{"compound": "tetragonal barium peroxide", "space_group": "I4/mmm, tetragonal", "experiment": "highest zone-centre phonon = 843 cm⁻¹ (powder, Raman)", "method": "r2SCAN", "remark": "without LO-TO splitting", "highest Γ-point phonon frequency [cm^-1]": 911}